Computed values

We ran r²SCAN on a (110)-oriented surface of tetragonal Si3Tc5 (space group I4/mcm) and found that its work function is 4.86 eV.
When monoclinic FeGa2O12P3 (space group C2) is calculated with r2SCAN+U, the largest atomic moment is 3.86 μB, the magnetisation is 0.00 T and the lead of parallel spins over the best other order is -4 meV per magnetic atom.
We ran r²SCAN on Ca4Ni3C4N (space group C2/m) and found that its density is 3.60 g/cm³, its energy above competing phases is 53 meV/atom, its cohesive energy is 5.15 eV/atom and its states at Fermi level is 0.31 per eV per atom.
When cubic CoPt3Si8 (space group Pm-3m) is calculated with LDA, the density is 8.16 g/cm³ and the states at Fermi level is 0.18 per eV per atom.
We ran r2SCAN+rVV10 on the (100) surface of La2BiTe (space group I41/amd) and found that its surface energy is 0.62 J/m2.
We ran r²SCAN on orthorhombic Co5RuSc6 (space group Immm) and found that its largest atomic moment is 1.20 μB, its magnetisation is 0.00 T, its size of the spin polarisation at Fermi level is 0.00 % and its lead of parallel spins over the best other order is -32 meV per magnetic atom.
We ran r²SCAN on calcite-type BGaO3 (space group R-3c) and found that its shear modulus is 116 GPa and its Young's modulus is 294 GPa.
We ran r²SCAN on hexagonal Ge3Ti5 (space group P6_3/mcm) and found that its shear modulus is 89 GPa and its Young's modulus is 219 GPa.
We ran r²SCAN on tetragonal AlCu2Ni3 (space group P4mm) and found that its volume is 11.1 Å³/atom.
When monoclinic ordered Bi2Te0.5S2.5 (space group P2_1/m) is calculated with r2SCAN+rVV10, the volume is 27.5 Å³/atom.
We ran r²SCAN on monoclinic Ge3Nb2O9Zn (space group Cm) and found that its electronic permittivity by r2SCAN is 5.16.
When MnFeAl4 (space group P4/mmm) is calculated with r²SCAN, the magnetic moment is 0.00 μB/atom.
We ran r2SCAN+rVV10 on Sr3Ga2O6 (space group I4/mmm) and found that its bulk modulus is 130 GPa.
When ZrCrGe2 (space group Pbam) is calculated with r²SCAN, the largest atomic moment is 2.72 μB, the magnetisation is 0.00 T, the size of the spin polarisation at Fermi level is 0.00 % and the lead of parallel spins over the best other order is -73 meV per magnetic atom.
When cubic BaO3Sn is calculated with HSE06, the volume is 14.0 Å³/atom. In the lab, it shows a volume of 13.87 Å³/atom (diffraction).
We ran HSE06 on tetragonal N2OSr3Zn (space group P4/mmm) and found that its magnetic moment is 0.00 μB/atom.
When a (111)-oriented surface of tetragonal CrIr4V3 (space group P4/mmm) is calculated with r²SCAN, the surface energy is 2.77 J/m2.
When Cu(i) in triclinic ordered Sb2Se0.75S2.25 (space group P-1) is calculated with the study of a defect (r2SCAN+rVV10, against HSE06's band edges), the defect's formation energy in mid-gap, under the growth that favours it is 0.29 eV and the interstitial's formation energy in mid-gap, from its element is 0.04 eV.
When triclinic F36OsY11 (space group P1) is calculated with r²SCAN, the shear modulus is 52 GPa and the Young's modulus is 139 GPa.
We ran the study of a defect (r2SCAN+rVV10, against HSE06's band edges) on Ga(i) in monoclinic Ag2CdSe3SiTe (space group Cm) and found that its defect's formation energy in mid-gap, under the growth that favours it is 1.95 eV and its interstitial's formation energy in mid-gap, from its element is 1.19 eV.
When tetragonal BaNO2Ta (space group P4/mmm) is calculated with HSE06, the calculated least direct gap is 1.53 eV, the density is 8.83 g/cm³ and the energy above competing phases is 76 meV/atom.
We ran HSE06 on rhombohedral ordered LiI0.2Cl0.8 (space group R-3m) and found that its calculated least direct gap is 4.23 eV.
When CrB-type SiSr is calculated with r²SCAN, the formation energy is -0.55 eV/atom. In the lab, it shows a formation enthalpy of -103.4 kJ/mol, or -0.5358 eV/atom (powder, 298 K, Knudsen effusion mass spectrometry and weight loss).
We ran HSE06+D3 on monoclinic As3PSi2Zn2 (space group C2) and found that its calculated least direct gap is 1.72 eV, its calculated band gap with spin-orbit coupling is 1.67 eV, its density is 4.56 g/cm³ and its energy above competing phases is 3 meV/atom.